DFT results

| Crystal | Symmetry | Case | Method | Remark | Maximum zone-center phonon frequency (no LO-TO splitting) [cm⁻¹] | measured |
|---|---|---|---|---|---|---|
| SnGe$_3$Si$_{12}$ | R3m | - | PET-MAD-S 1.6 (machine-learned potential) | without LO-TO splitting | 491 | - |
| In$_3$Al$_2$N$_2$Sb$_3$ | Imm2 | - | PET-OMat-S (machine-learned potential) | without LO-TO splitting | 711 | - |
| Li3Fe3PtO8 | R-3m | - | PET-OMat-S (machine-learned potential) | not the ground state; without LO-TO splitting | 576 | - |
| Ni2OS | P3m1 | - | MACE-MPA-0 (machine-learned potential) | without LO-TO splitting | 404 | - |
| AlS | P6$_3$mc | keeping the GaS lattice | r2SCAN+D3(BJ)-ATM | without LO-TO splitting | 501 | - |
| Al$_4$N$_3$P | Pm | - | PBE | without LO-TO splitting | 699 | - |
| fct FePt | - | - | SevenNet-0 (machine-learned potential) | without LO-TO splitting | 139 | - |
| CuPt-ordered InGaAs$_2$ | - | biaxial ε$_∥$ = +0.8%, (0001) plane | PBE | without LO-TO splitting | 233 | - |
| 2H-WSe$_2$ | - | (0001) in-plane biaxial strain of +1%, no out-of-plane cell relaxation | PBE+D3(BJ) | without LO-TO splitting | 302 | unstrained WSe2 (P63/mmc): highest zone-centre phonon 310 cm⁻¹ (resonant Raman scattering) |
| 2H-SiGe | - | biaxial ε$_∥$ = +1%, (0001) plane | PBEsol | without LO-TO splitting | 401 | Si0.5Ge0.5 (diamond-type random alloy, Fd-3m): highest zone-centre phonon 490 cm⁻¹ (film, 300 K, Raman scattering) |
| GeSnO$_4$ | P2$_1$/c | biaxial ε$_∥$ = +0.8%, (001) plane | rigid-ion Morse (force field) | without LO-TO splitting | 899 | - |
| VOs$_2$Al | Fm-3m | - | PBE | without LO-TO splitting | 346 | - |
| W$_4$VN$_5$ | I4/m | - | SevenNet-l3i5 (machine-learned potential) | without LO-TO splitting | 542 | - |
| Ni$_4$AgCuSn$_2$ | P4/mmm | - | PBEsol | without LO-TO splitting | 246 | - |
| GeSi$_7$ | Pmm2 | - | LDA | without LO-TO splitting | 512 | - |
| Ti$_3$In | P6$_3$/mmc | keeping the Ti$_3$Al lattice | PBEsol | doubtful: differences from other cells or methods may come from unequal k-meshes, smearings or other settings; without LO-TO splitting | 292 | - |